At the GGA-PBEsol level, TiInF4 (P-43m) shows a length of lattice vector a of 5.085 angstrom. According to GGA-PBEsol, Zn2SeTe (P-4m2) has a length of lattice vector a of 4.147 angstrom and a unit cell dimension c of 5.842 angstrom. At the PBE+D3(BJ) level, W2MoS5Se (Cm) shows a length of lattice vector a of 5.501 angstrom, a b of 9.529 angstrom, a unit cell dimension c of 6.357 angstrom, a density of 7.312 g/cm3, a nearest-neighbor distance averaged over all atoms of 2.417 angstrom and a conventional-cell β of 106.7 deg. At the GGA-PBEsol level, Au substituting for Cd in CdTe (I-4m2) (under +0.75% of biaxial strain in the (001) plane, 1 in 16) shows a length of lattice vector a of 4.628 angstrom, a unit cell dimension c of 6.352 angstrom, a mean dopant-site bond length (CN = 4) of 2.714 angstrom and a change in cell volume per atom of -0.882 %. At the GGA-PBE level, an Al-for-Zn substitution in Zn3MgO4 (P-43m) (substitution level 1/12) shows a length of lattice vector a of 4.617 angstrom, a mean dopant-site bond length (CN = 4) of 1.812 angstrom and a change in cell volume per atom of -0.165 %. According to GGA-PBEsol, zirconium orthogermanate (C2/m) has a length of lattice vector a of 12.10 angstrom, a b of 3.862 angstrom, a unit cell dimension c of 7.154 angstrom, a density of 4.870 g/cm3, a nearest-neighbor distance averaged over all atoms of 1.843 angstrom and a conventional-cell β of 111.7 deg. Experiment gives Cs2WCl6 (Fm-3m) a = 10.27 Å (K2PtCl6 type, X-ray powder diffraction). At the GGA-PBE level, vacancy-ordered double perovskite cesium hexachlorotungstate(IV) (Fm-3m) shows a length of lattice vector a of 10.55 angstrom, a density of 3.751 g/cm3, a nearest-neighbor distance averaged over all atoms of 2.690 angstrom and a shortest interatomic distance of 2.391 angstrom. According to GGA-PBEsol, a P-for-S substitution in Zn2SSe (P6_3mc) (doped with 25% phosphorus) has a length of lattice vector a of 3.867 angstrom, a unit cell dimension c of 12.85 angstrom, a mean dopant-site bond length (CN = 4) of 2.354 angstrom and a change in cell volume per atom of 0.070 %. According to PBE+D3(BJ), BiSbSeTe2 (C2/m) has a length of lattice vector a of 19.85 angstrom, a b of 4.243 angstrom, a unit cell dimension c of 7.359 angstrom, a density of 7.180 g/cm3, a nearest-neighbor distance averaged over all atoms of 2.994 angstrom and a conventional-cell β of 97.08 deg. According to GGA-PBE, a slab cut parallel to the (001) plane of tungsten silicide (ca. 12 Å thick) has a length of lattice vector a of 3.229 angstrom, a nearest-neighbor distance averaged over all atoms of 2.574 angstrom and a z_max − z_min of the atomic positions of 10.35 angstrom. At the GGA-PBEsol level, B substituting for N in WMoN (I41md) (10% B) shows a length of lattice vector a of 4.247 angstrom, a unit cell dimension c of 7.938 angstrom, a mean dopant-site bond length (CN = 6) of 2.128 angstrom and a change in cell volume per atom of 0.638 %. According to PBE+D3(BJ), W4PS5Se2 (P3m1) (close dopant pair) has a length of lattice vector a of 6.412 angstrom, a unit cell dimension c of 11.91 angstrom and a shortest P···P pair distance d_min of 3.095 angstrom. At the GGA-PBEsol level, NiCo5 (P2/m) shows a length of lattice vector a of 4.252 angstrom, a b of 2.442 angstrom, a unit cell dimension c of 5.995 angstrom, a density of 9.427 g/cm3, a nearest-neighbor distance averaged over all atoms of 2.435 angstrom and a conventional-cell β of 90.26 deg. At the GGA-PBE level, MnNi2Ge2 (Cmcm) shows a length of lattice vector a of 4.098 angstrom, a b of 6.975 angstrom, a unit cell dimension c of 9.925 angstrom, a density of 7.436 g/cm3, a nearest-neighbor distance averaged over all atoms of 2.398 angstrom and a shortest interatomic distance of 2.335 angstrom. According to GGA-PBEsol, SnVH (P-6m2) has a length of lattice vector a of 3.237 angstrom, a unit cell dimension c of 4.078 angstrom, a density of 7.657 g/cm3, a nearest-neighbor distance averaged over all atoms of 2.168 angstrom and an average distance d_avg from Sn to the 12 nearest atoms of 2.766 angstrom. At the r²SCAN level, a P-for-S substitution in Zn3SSe2 (P3m1) (substitution level 1/4) shows a length of lattice vector a of 3.944 angstrom, a unit cell dimension c of 9.645 angstrom, a mean dopant-site bond length (CN = 4) of 2.321 angstrom and a change in cell volume per atom of 0.047 %. At the GGA-PBEsol level, a N-for-O substitution (5-fold site) in FeCuBaYO5 (P4mm) (doped with 20% nitrogen) shows a length of lattice vector a of 3.864 angstrom, a unit cell dimension c of 7.329 angstrom, an average nearest-neighbor distance at the doped site of 1.699 angstrom and a change in cell volume per atom of -2.190 %. At the LDA level, AlRu2Nb (P4/mmm) shows a length of lattice vector a of 3.062 angstrom and a unit cell dimension c of 6.024 angstrom. According to GGA-PBEsol, HfTi3Si4 (Pm) has a length of lattice vector a of 6.558 angstrom, a b of 3.657 angstrom, a unit cell dimension c of 10.06 angstrom and a conventional-cell β of 90.06 deg. According to GGA-PBE, ZnCaPI (R3m) has a length of lattice vector a of 4.097 angstrom and a unit cell dimension c of 24.03 angstrom. At the r²SCAN level, a two-dimensional structure of WTaS4 shows a length of lattice vector a of 3.268 angstrom, a b of 5.679 angstrom, a nearest-neighbor distance averaged over all atoms of 2.426 angstrom, a z_max − z_min of the atomic positions of 3.115 angstrom and an average distance d_avg from S to the 3 nearest atoms of 2.439 angstrom. Experimentally, SnO2 (Pbcn) has a = 4.714, b = 5.727, c = 5.214 Å (powder, X-ray diffraction, on the paper's own axes). Experimentally, SnO2 (tetragonal, hexagonal or orthorhombic) has a density of 6.95 g/cm³. At the GGA-PBE level, alpha-PbO2-type tin(IV) oxide (Pbcn) shows a length of lattice vector a of 4.789 angstrom, a b of 5.825 angstrom, a unit cell dimension c of 5.305 angstrom, a density of 6.764 g/cm3, a nearest-neighbor distance averaged over all atoms of 2.064 angstrom and an average distance d_avg from O to the 3 nearest atoms of 2.096 angstrom. In experiments on NdOI (P4/nmm), a = 4.056, c = 9.183 Å (PbFCl type). At the PBE+D3(BJ) level, NdOI (P4/nmm) shows a length of lattice vector a of 4.044 angstrom, a unit cell dimension c of 8.913 angstrom, a density of 6.544 g/cm3, a nearest-neighbor distance averaged over all atoms of 2.682 angstrom and a mean interlayer spacing ⟨d⟩ of 8.913 angstrom. According to GGA-PBE, a N-for-O substitution (site 4 of 4) in Ti2PbSrO6 (Pmm2) (doped with 8.33% nitrogen) has a length of lattice vector a of 3.789 angstrom, a b of 7.668 angstrom, a unit cell dimension c of 4.836 angstrom, a mean dopant-site bond length (CN = 2) of 1.974 angstrom and a change in cell volume per atom of 1.110 %. Experimentally, CuAl2 (I4/mcm) has a = 6.054, c = 4.864 Å (stable tetragonal). According to GGA-PBE, theta-CuAl2 has a length of lattice vector a of 6.064 angstrom and a unit cell dimension c of 4.890 angstrom. At the GGA-PBE level, MgCd3Zn2S6 (P3m1) shows a length of lattice vector a of 4.043 angstrom and a unit cell dimension c of 19.96 angstrom. According to GGA-PBEsol, zinc-blende tin monocarbide has a length of lattice vector a of 5.027 angstrom, a density of 6.834 g/cm3, a nearest-neighbor distance averaged over all atoms of 2.177 angstrom and a closest contact distance among atoms other than hydrogen of 2.177 angstrom. When CuCl (P63mc) is measured, a = 3.91, c = 6.42 Å (high-temperature form, above 412 C). When CuCl (zincblende, F-43m) is measured, the density is 4.136 g/cm³. According to GGA-PBEsol, wurtzite copper monochloride (P6_3mc) has a length of lattice vector a of 3.732 angstrom, a unit cell dimension c of 6.208 angstrom, a density of 4.391 g/cm3, a nearest-neighbor distance averaged over all atoms of 2.283 angstrom and a shortest interatomic distance of 2.283 angstrom. At the GGA-PBE level, AlInO3 (R32) shows a length of lattice vector a of 5.234 angstrom and a unit cell dimension c of 13.76 angstrom. According to GGA-PBE, a N-for-O substitution (next to 1 Mg and 3 Zn) in ZnMgO2 (P3m1) (5.56% N-doped, under +2.4% (0001) epitaxial strain) has a length of lattice vector a of 3.379 angstrom, a unit cell dimension c of 5.057 angstrom, a mean dopant-site bond length (CN = 4) of 2.028 angstrom and a change in cell volume per atom of -0.127 %. According to PBE+D3(BJ), Sb substituting for Mo (next to 3 Se and 3 Te) in Mo2Se3Te (P3m1) (1 in 8) has a length of lattice vector a of 3.365 angstrom, a unit cell dimension c of 13.14 angstrom, a mean dopant-site bond length (CN = 6) of 2.855 angstrom and a change in cell volume per atom of 3.275 %. At the GGA-PBEsol level, Ta2GeTe (Imm2) shows a length of lattice vector a of 3.526 angstrom, a b of 3.614 angstrom, a unit cell dimension c of 11.90 angstrom, a density of 12.31 g/cm3, a nearest-neighbor distance averaged over all atoms of 2.658 angstrom and a shortest interatomic distance of 2.608 angstrom.